Calculated properties

When B incorporated on the Zn sublattice (site 2 of 2) in BeZn₄S₅ (space group I4̄m2, tetragonal) (on 1 of 20 sublattice sites) is calculated with r2SCAN+D3(BJ)-ATM, the calculated maximum gap around the Fermi energy is 3.056 eV and the calculated gap between the highest occupied and lowest unoccupied levels is 0.000 eV.
Experiment gives undoped Ta2O5 (phase not stated) a band gap of 3.9 eV. We ran B1WC on Cr substituting for Ta in Ta2O5 (space group Pmmn) (12.5% Cr) and found that its calculated maximum gap around the Fermi energy is 2.304 eV, its calculated gap between the highest occupied and lowest unoccupied levels is 2.304 eV, its total magnetization of the cell is 1 Bohr magnetons and its highest spin moment of any atom is 1.101 Bohr magnetons.
We ran HSE on Zn incorporated on the Ag sublattice in LaAgMo₂O₈ (space group I4̄, tetragonal) (on 1 of 4 sublattice sites) (remark: doubtful: the run may have ended in a false, metastable or unconverged electronic or spin state) and found that its calculated maximum gap around the Fermi energy is 3.339 eV, its calculated gap between the highest occupied and lowest unoccupied levels is 0.000 eV, its total magnetization of the cell is 0.500 Bohr magnetons and its highest spin moment of any atom is 0.240 Bohr magnetons.
Experimentally, MoO3 (orthorhombic alpha-MoO3, Pnma) has a band gap of 3.2 eV. When beta′-MoO₃ is calculated with SCAN0, the calculated maximum gap around the Fermi energy is 3.451 eV and the calculated gap between the highest occupied and lowest unoccupied levels is 3.451 eV.
When S incorporated on the O sublattice in a sheet of GeO (on 1 of 16 sublattice sites) is calculated with r²SCAN, the calculated maximum gap around the Fermi energy is 2.945 eV and the calculated gap between the highest occupied and lowest unoccupied levels is 2.945 eV.
When Ta incorporated on the Zr sublattice (site 4 of 4) in Sr₄Zr₄O₁₁ (space group P1, triclinic) (on 1 of 8 sublattice sites) is calculated with HSE, the calculated maximum gap around the Fermi energy is 3.166 eV and the calculated gap between the highest occupied and lowest unoccupied levels is 0.000 eV.
When Ge incorporated on the Al sublattice (next to 1 As and 3 P) in Ga₃Al₃P₅As (space group P2, monoclinic) (on 1 of 6 sublattice sites) is calculated with r2SCAN+rVV10, the calculated maximum gap around the Fermi energy is 1.372 eV and the calculated gap between the highest occupied and lowest unoccupied levels is 0.000 eV.
We ran HSE on a neutral vacant Ba site (site 2 of 2) in KBa₄Bi₃O (space group I4/mcm, tetragonal) (36 atoms per supercell) (remark: doubtful: a hybrid seldom loses a moment, so this one has probably kept a false state from its start) and found that its calculated maximum gap around the Fermi energy is 0.703 eV, its total magnetization of the cell is 0.000 Bohr magnetons and its highest spin moment of any atom is 0.173 Bohr magnetons.